Within r²SCAN+rVV10 with independent particles and r²SCAN+rVV10's gap, HfSnTe4 [Cmc21] is found to have an IPA optical dielectric constant of 14.08 and a spread of the absorption onset energy E_onset between polarisations of 0.23 eV. Ag3I5 [C2] was studied in r²SCAN+rVV10 with independent particles and HSE06's gap, where its IPA optical dielectric constant equals 6.25, its spread of the absorption onset energy E_onset between polarisations equals 0.37 eV and its theoretical maximum solar cell efficiency for a film 500 nm thick equals 22.5 %. Within an independent-particle absorption spectrum (r²SCAN, shifted to HSE06's gap), KPd2Se3 [P-3m1] is found to have an IPA optical dielectric constant of 10.96, a spread of the absorption onset energy E_onset between polarisations of 0.15 eV and a calculated blueshift of the optical absorption onset from the electronic band gap of 0.16 eV. Within r²SCAN+rVV10 with independent particles and HSE06's gap, NbOBr2 [C2] (gap: HSE06, wavelength: 589, thickness: 500) is found to have an IPA optical dielectric constant of 5.64. Within r²SCAN+rVV10 with independent particles and HSE06's gap, 2H-gallium monosulfide is found to have an IPA optical dielectric constant of 6.21, a spread of the absorption onset energy E_onset between polarisations of 0.87 eV, a theoretical maximum solar cell efficiency for a film 500 nm thick of 4.9 % and an α(589 nm) of 0.00 per μm. Experiment gives it an electronic permittivity of 6.54 (beta, hexagonal layered, single crystal, in the basal plane, 300 K, refractive index dispersion from transmission and reflection). Ba3TiS5 [Pnma] was studied in r²SCAN+rVV10 with independent particles and HSE06's gap, where its IPA optical dielectric constant equals 5.35. Within r²SCAN+rVV10 with independent particles and HSE06's gap, Na2PdC2 [P-3m1] is found to have an IPA optical dielectric constant of 6.24, a spread of the absorption onset energy E_onset between polarisations of 0.16 eV, a theoretical maximum solar cell efficiency for a film 500 nm thick of 17.3 % and an α(589 nm) of 10.15 per μm. ZnZrN2 [R-3m] was studied in r²SCAN+D4 with independent particles and r²SCAN+D4's gap, where its IPA optical dielectric constant equals 8.49 and its spread of the absorption onset energy E_onset between polarisations equals 0.81 eV. titanium disulphide [R-3m] was studied in an independent-particle absorption spectrum (r²SCAN+D4, shifted to HSE06's gap), where its IPA optical dielectric constant equals 12.27, its spread of the absorption onset energy E_onset between polarisations equals 0.44 eV, its α(1550 nm) equals 0.00 per μm and its calculated blueshift of the optical absorption onset from the electronic band gap equals 0.48 eV. In experiments on TiS2 (P-3m1), the electronic permittivity is 13.7 (in the basal plane, infrared reflectivity). Na4CdP2 [R-3m] was studied in r²SCAN+rVV10 with independent particles and HSE06's gap, where its IPA optical dielectric constant equals 5.82, its spread of the absorption onset energy E_onset between polarisations equals 0.29 eV and its α(589 nm) equals 2.16 per μm. Within r²SCAN with independent particles and HSE06's gap, SrCaSi [Pnma] (gap: HSE06, wavelength: 589, thickness: 500) is found to have an IPA optical dielectric constant of 12.30. Within r²SCAN with independent particles and HSE06's gap, TaNbO5 [I4/mmm] is found to have an IPA optical dielectric constant of 4.40, a constringence of 23.4, a theoretical maximum solar cell efficiency for a film 500 nm thick of 0.2 % and an α(589 nm) of 0.00 per μm. LuYS3 [Cmcm] was studied in an independent-particle absorption spectrum (r²SCAN, shifted to HSE06's gap), where its IPA optical dielectric constant equals 6.52, its long-wavelength birefringence in the independent-particle approximation equals 0.088, its long-wavelength refractive index (IPA) equals 2.55, its spread of the absorption onset energy E_onset between polarisations equals 0.23 eV and its calculated blueshift of the optical absorption onset from the electronic band gap equals 1.10 eV. Within r²SCAN with independent particles and HSE06's gap, Cs3P11 [R32] is found to have an IPA optical dielectric constant of 5.18, a spread of the absorption onset energy E_onset between polarisations of 0.07 eV, a theoretical maximum solar cell efficiency for a film 500 nm thick of 9.1 % and an α(589 nm) of 0.00 per μm. Within r²SCAN with independent particles and vdW-DF3-opt2's gap, CaSnS2 [P4/nmm] is found to have an IPA optical dielectric constant of 15.04 and a spread of the absorption onset energy E_onset between polarisations of 1.30 eV. Within r²SCAN+D4 with independent particles and r²SCAN+D4's gap, AlWO4 [C2/m] is found to have an IPA optical dielectric constant of 5.99. Within r²SCAN with independent particles and HSE06's gap, CdSiSe2S [C2221] is found to have an IPA optical dielectric constant of 5.49, a constringence of 13.8, a spread of the absorption onset energy E_onset between polarisations of 0.41 eV, a theoretical maximum solar cell efficiency for a film 500 nm thick of 2.0 % and an α(589 nm) of 0.00 per μm. CaGa2P2 [P63/mmc] was studied in an independent-particle absorption spectrum (r²SCAN, shifted to HSE06's gap), where its IPA optical dielectric constant equals 10.17, its long-wavelength birefringence in the independent-particle approximation equals 0.107, its long-wavelength refractive index (IPA) equals 3.19, its spread of the absorption onset energy E_onset between polarisations equals 0.61 eV and its calculated blueshift of the optical absorption onset from the electronic band gap equals 1.06 eV. Hg8Sb3O4F15 [P-1] was studied in r²SCAN with independent particles and HSE06's gap, where its IPA optical dielectric constant equals 3.55, its constringence equals 12.4, its spread of the absorption onset energy E_onset between polarisations equals 0.31 eV, its theoretical maximum solar cell efficiency for a film 500 nm thick equals 2.1 % and its α(589 nm) equals 0.00 per μm. RbCd2As2H [I4mm] was studied in r²SCAN with independent particles and r²SCAN's gap, where its IPA optical dielectric constant equals 9.28 and its spread of the absorption onset energy E_onset between polarisations equals 0.42 eV. Within r²SCAN with independent particles and r²SCAN's gap, CsIn3 [I-4m2] is found to have an IPA optical dielectric constant of 36.99 and a spread of the absorption onset energy E_onset between polarisations of 0.15 eV. Within an independent-particle absorption spectrum (r²SCAN, shifted to HSE06's gap), silicon(II) bromide [Pnma] is found to have an IPA optical dielectric constant of 3.96 and a calculated blueshift of the optical absorption onset from the electronic band gap of 0.10 eV. LiIn3Br6 [P21/c] was studied in an independent-particle absorption spectrum (r²SCAN+rVV10, shifted to HSE06's gap), where its IPA optical dielectric constant equals 4.71, its long-wavelength birefringence in the independent-particle approximation equals 0.021, its long-wavelength refractive index (IPA) equals 2.17, its spread of the absorption onset energy E_onset between polarisations equals 0.31 eV and its calculated blueshift of the optical absorption onset from the electronic band gap equals 0.39 eV. Within r²SCAN+rVV10 with independent particles and HSE06's gap, CaInBrCl2 [Cmcm] is found to have an IPA optical dielectric constant of 3.91, a constringence of 18.3, a spread of the absorption onset energy E_onset between polarisations of 0.53 eV and an α(589 nm) of 0.00 per μm.